compound; space group; case; theory; remark; result; experiment
CaGa5 intermetallic; F-43m; -; MACE-MPA-0 (machine-learned potential); -; "GH 7.48 GPa; polycrystalline Young's modulus (Hill) 21.14 GPa; C11 57.81 GPa; C12 32.14 GPa; C44 5.12 GPa; ν_VRH 0.413"; -
ordered Hf0.5Zr0.5O2; I-4m2; -; PBEsol; -; "GH 42.24 GPa; polycrystalline Young's modulus (Hill) 117.8 GPa; C11 346.6 GPa; C12 107.0 GPa; C13 143.9 GPa"; -
Zr6PtZn; Pm-3; -; SevenNet-0 (machine-learned potential); -; "GH 13.74 GPa; polycrystalline Young's modulus (Hill) 39.45 GPa; C11 118.3 GPa; C12 93.07 GPa; C44 14.57 GPa"; -
InAl2NP2; P3m1; -; PBE; doubtful; "GH 34.74 GPa; polycrystalline Young's modulus (Hill) 91.77 GPa; C11 120.5 GPa; C12 66.82 GPa; C13 51.18 GPa; C33 198.2 GPa"; -
magnesium oxide; P42/mnm; lattice fixed to that of ZnO; PBEsol; -; "GH 37.36 GPa; polycrystalline Young's modulus (Hill) 101.1 GPa; C11 129.4 GPa; C12 99.76 GPa; C13 97.06 GPa"; "unstrained MgO (Fm-3m): shear modulus 131 GPa; unstrained MgO (cubic, Fm-3m): Young's modulus 300 GPa (polycrystal, 293 K)"
bismuth indium gallium oxide Bi2InGaO6; P-6m2; -; MACE-MPA-0 (machine-learned potential); -; "GH 44.76 GPa; polycrystalline Young's modulus (Hill) 120.9 GPa; C11 174.7 GPa; C12 110.4 GPa; C13 113.1 GPa; C33 188.2 GPa"; -
barium zinc silicide BaZn4Si3; P4/mmm; -; SevenNet-l3i5 (machine-learned potential); -; "GH 21.96 GPa; polycrystalline Young's modulus (Hill) 58.46 GPa; C11 76.71 GPa; C12 42.17 GPa; C13 47.94 GPa; C33 95.87 GPa"; -
CdZn2Te3; P3m1; -; LDA; -; "GH 21.15 GPa; polycrystalline Young's modulus (Hill) 55.82 GPa; C11 82.92 GPa; C12 36.02 GPa; C13 32.93 GPa"; -
L12 HfIr3; -; -; PET-OMat-S (machine-learned potential); -; "GH 156.6 GPa; polycrystalline Young's modulus (Hill) 393.8 GPa; C11 415.0 GPa; C12 198.7 GPa; C44 200.6 GPa; ν_VRH 0.258"; -
GeSSe; P3m1; -; LDA; -; "GH 14.16 GPa; polycrystalline Young's modulus (Hill) 38.10 GPa; C11 88.33 GPa; C12 62.02 GPa; C13 24.31 GPa; C33 36.27 GPa"; -
strontium titanium osmium sulfide Sr2TiOsS6; I4/m; -; MACE-MPA-0 (machine-learned potential); -; "GH 27.28 GPa; polycrystalline Young's modulus (Hill) 73.26 GPa; C11 120.2 GPa; C12 58.70 GPa; C13 60.39 GPa; C33 102.0 GPa"; -
W2VGeSi5; Cm; -; MACE-MPA-0 (machine-learned potential); -; "GH 154.4 GPa; polycrystalline Young's modulus (Hill) 380.6 GPa; ν_VRH 0.233; polycrystalline P-wave velocity 7.171 km/s; aggregate shear-wave velocity VS 4.233 km/s; elastic Debye temperature θD 586.1 K"; -
titanium nitride; -; -; CHGNet 0.3.0 (machine-learned potential); -; "GH 73.67 GPa; polycrystalline Young's modulus (Hill) 201.4 GPa; C11 389.9 GPa; C12 182.8 GPa; C44 58.50 GPa; ν_VRH 0.367"; shear modulus 210 GPa (polycrystal, 298 K), Young's modulus 343 GPa, C11 631 GPa (cubic), C12 171 GPa (cubic), C44 170 GPa (cubic), Poisson's ratio 0.22 (ceramic)
zirconium vanadium ruthenium silicide Zr2VRu3Si3; Amm2; -; PET-OMat-S (machine-learned potential); -; "GH 94.47 GPa; polycrystalline Young's modulus (Hill) 242.6 GPa"; -
trigonal Se; P3121; -; PET-OMat-S (machine-learned potential); -; "GH 5.48 GPa; polycrystalline Young's modulus (Hill) 13.32 GPa; C11 6.96 GPa; C12 2.75 GPa; C13 4.48 GPa; C33 59.45 GPa"; shear modulus 9 GPa, Young's modulus 23.4 GPa (trigonal, isotropic value calculated from elastic data), C11 19.8 GPa (at room temperature, on a single crystal), C12 7.1 GPa (hexagonal, single crystal, 300 K), C13 26.2 GPa (hexagonal, single crystal, 300 K), C33 76.1 GPa (trigonal, single crystal, 298 K)
ordered Cd0.5Zn0.5S; P-4m2; lattice fixed to that of CdZnSe2; PET-OMAD-S (machine-learned potential); -; "GH 25.13 GPa; polycrystalline Young's modulus (Hill) 60.63 GPa; C11 71.81 GPa; C12 7.36 GPa; C13 22.94 GPa; C33 59.82 GPa"; -
Mg4HfSnSi2N8; P1; -; PET-OMat-S (machine-learned potential); -; "GH 76.87 GPa; polycrystalline Young's modulus (Hill) 195.0 GPa; ν_VRH 0.269; polycrystalline P-wave velocity 7.213 km/s; aggregate shear-wave velocity VS 4.058 km/s; elastic Debye temperature θD 579.1 K"; -
ordered TiSi0.75Ge0.25; P2/m; -; PET-OMAD-S (machine-learned potential); -; "GH 44.49 GPa; polycrystalline Young's modulus (Hill) 119.5 GPa; ν_VRH 0.343; polycrystalline P-wave velocity 6.098 km/s; aggregate shear-wave velocity VS 2.983 km/s; elastic Debye temperature θD 409.4 K"; -
NaAgClBr; R3m; -; PET-OMat-S (machine-learned potential); -; "GH 4.61 GPa; polycrystalline Young's modulus (Hill) 13.11 GPa; C11 38.41 GPa; C12 25.48 GPa; C13 20.32 GPa; C33 38.43 GPa"; -
Zn4TeO7; F-43m; -; MACE-MPA-0 (machine-learned potential); -; "GH 35.20 GPa; polycrystalline Young's modulus (Hill) 95.92 GPa; C11 144.2 GPa; C12 102.5 GPa; C44 49.97 GPa; ν_VRH 0.363"; -
ordered W0.5Mo0.5S2; P-6m2; -; LDA; -; "GH 53.44 GPa; polycrystalline Young's modulus (Hill) 127.5 GPa; C11 260.8 GPa; C12 61.95 GPa; C13 13.20 GPa"; -
thallium gallium phosphide TlGa2P3; I-4m2; lattice fixed to that of TlIn2P3; PET-OMat-S (machine-learned potential); -; "GH 30.27 GPa; polycrystalline Young's modulus (Hill) 65.89 GPa; C11 69.55 GPa; C12 0.23 GPa; C13 11.18 GPa; C33 55.88 GPa"; -
strontium niobium tin oxide Sr2NbSnO6; P4/mmm; -; MACE-MPA-0 (machine-learned potential); -; "GH 70.47 GPa; polycrystalline Young's modulus (Hill) 179.1 GPa; C11 260.8 GPa; C12 61.09 GPa; C13 66.94 GPa; C33 262.0 GPa"; -
Ta2W3N5; P-6m2; -; PET-OMat-S (machine-learned potential); -; "GH 150.5 GPa; polycrystalline Young's modulus (Hill) 393.6 GPa; C11 591.2 GPa; C12 188.8 GPa; C13 229.9 GPa; C33 593.4 GPa"; -